Calculated properties

| Compound | Space group | System | Theory | Remark | Result | experimental value |
|---|---|---|---|---|---|---|
| ZrPI | Pmmn, No. 59 | - | rev-vdW-DF2 | - | volume 29 Å^3/atom | - |
| ReKP2 | P6_3/mmc, No. 194 | - | r²SCAN+rVV10 | - | volume 19 Å^3/atom | - |
| PdTi2N | P6_3/mmc, No. 194 | - | r2SCAN meta-GGA | - | e-ph-limited resistivity at 300 K, minimised over current direction 31.26 μΩ-cm | - |
| bismuth phosphate | P3_221, No. 154 | - | r²SCAN+rVV10 | - | computed band-gap energy 4.9 eV | BiPO4 (P21/c): band gap = 3.92 eV (powder, diffuse reflectance) |
| Ag2ScNa3 | P4/mmm, No. 123 | - | DFT (PBE) | - | formation energy -0.1 eV/atom | - |
| MgPd6BBi | P4/nmm | - | r2SCAN meta-GGA | - | volumetric mass density 10.51 g/cm3; cohesive energy (E_coh) 4.27 eV/atom; electronic density of states at the Fermi level N(E_F) 0.569 per eV per atom | - |
| ThTe2I2 | C2/m, No. 12 | - | r²SCAN+rVV10 | - | formation energy -1.2 eV/atom | - |
| NaPa3O8 | Pm | - | r²SCAN+rVV10 | - | formation energy -3.6 eV/atom | - |
| In2Te2S | Imm2, No. 44 | - | r2SCAN meta-GGA | - | electron effective mass for density of states calculations 0.179 m_e; minimum directional electron effective mass 0.168 m_e; maximum directional electron effective mass 0.222 m_e; energy separation to the next conduction band at the CBM 1.54 eV; valence-band DOS effective mass 2.172 m_e; minimum eigenvalue of the hole effective-mass tensor 0.69 m_e | - |
| Ti6MgCa5O18 | P3, No. 143 | window: 120 400 | r2SCAN meta-GGA | - | position of the strongest Raman peak between 120 and 400 cm⁻¹ 274 cm^-1; Raman scattering efficiency of the strongest peak in the 120–400 cm⁻¹ range 1072.6 10⁻⁹ per cm and steradian; differential Raman cross-section per unit volume summed over all non-LO lines between 120 and 400 cm⁻¹ 4069.3 10⁻⁹ per cm and steradian; integrated intensity of the strongest Raman peak between 120 and 400 cm⁻¹ relative to the whole spectrum 19 %; highest Γ-point phonon frequency without LO–TO splitting 839 cm^-1 | - |
| Li4Ni3Zn3 | R3m | - | PET-OMat, Reuss's bound at 300 K (on a structure that the potential relaxed and DFT didn't) | - | MLFF Reuss bound on the bulk modulus at T = 300 K 66 GPa | - |
| BeCaSi | P-6m2, No. 187 | - | anisotropic Eliashberg theory in PBEsol | - | superconducting transition temperature from anisotropic Eliashberg theory 1.0 K | - |
| silver gallium selenide | P-4m2, No. 115 | start: r²SCAN | GW (G0W0@r²SCAN) | - | computed band-gap energy 1.0 eV | AgGaSe2 (chalcopyrite, I-42d): band gap = 1.8 eV (298 K) |
| ScKO2 | P6_3/mmc, No. 194 | temperature: 300, carriers: electrons, doping: 19 | r²SCAN's bands with HSE06's correction to the gap (without spin-orbit coupling) | - | computed E_g of the input bands 5.48 eV | - |
| beryllium imide | P4/nmm, No. 129 | - | rev-vdW-DF2 | - | formation energy -0.9 eV/atom | - |
| TiZnHo2O6 | P2_1/m, No. 11 | - | DFT (PBEsol) | - | high-frequency dielectric constant 5.41; lowest optical phonon frequency at Γ 77 cm^-1; maximum phonon frequency ω_max at Γ (with NAC) 708 cm^-1; mean polar phonon frequency 169 cm^-1 | - |
| Sr3Cu4 | R-3m | - | r²SCAN+rVV10 | - | magnetic moment per atom 0.0 Bohr magnetons per atom | - |
| CoK3S4 | I-43m, No. 217 | - | a learned potential, which relaxed it where DFT didn't | - | equilibrium volume predicted by a machine-learned interatomic potential 26.46 Å^3/atom; formation energy from geometry optimization with a machine learning interatomic potential alone -0.748 eV/atom; energy above the convex hull after relaxation with a machine-learned potential alone 235 meV atom⁻¹ | - |
| inverse spinel magnesium orthostannate | Imma, No. 74 | - | r2SCAN meta-GGA | - | volume 12 Å^3/atom | - |
| ZnAu3Ba2 | P-6m2, No. 187 | - | DFT (PBEsol) | - | 300 K nanowire resistivity for a square cross section 8 nm on a side 55.2 μΩ-cm | - |
| HfCo3B2 | P6/mmm | - | DFT (PBEsol) | - | bulk modulus B 277 GPa | - |
| ZnCuLaP2 | P3m1, No. 156 | - | DFT (PBE) | - | formation energy -0.8 eV/atom | - |
| NiSrN | P4/mmm, No. 123 | - | r2SCAN meta-GGA | - | volume 17 Å^3/atom | - |
| Bi2TeCl | R-3m | - | r²SCAN+rVV10 | - | volume 34 Å^3/atom | - |
| PtPd2Li3 | P-3m1, No. 164 | - | r2SCAN meta-GGA | - | formation energy -0.5 eV/atom | - |
| TlNbO4 | P2/c | - | r2SCAN meta-GGA | - | magnetic moment per atom 0.0 Bohr magnetons per atom | - |
| AlZr2N MAX phase | - | - | r²SCAN+rVV10 | - | volume 16 Å^3/atom | - |
| Ga7SrP | I4mm, No. 107 | - | DFT (PBEsol) | - | formation energy -0.2 eV/atom | - |
| dicesium disulfide | Pbam, No. 55 | - | r²SCAN+rVV10 | - | magnetic moment per atom 0.0 Bohr magnetons per atom | - |
| Ga2Ir3La | Cmmm, No. 65 | - | r2SCAN meta-GGA | - | volume 18 Å^3/atom | - |
| Ti2O2N | P-3m1, No. 164 | - | r²SCAN+rVV10 | the magnetic order is undecided | magnetic moment per atom 0.1 Bohr magnetons per atom | - |
| Hf3NaN4 | R-3m, No. 166 | - | r2SCAN meta-GGA | - | volumetric mass density 10.36 g/cm3; energy above the convex hull of competing phases 26 meV atom⁻¹; cohesive energy (E_coh) 6.62 eV/atom; electronic density of states at the Fermi level N(E_F) 0.15 per eV per atom | - |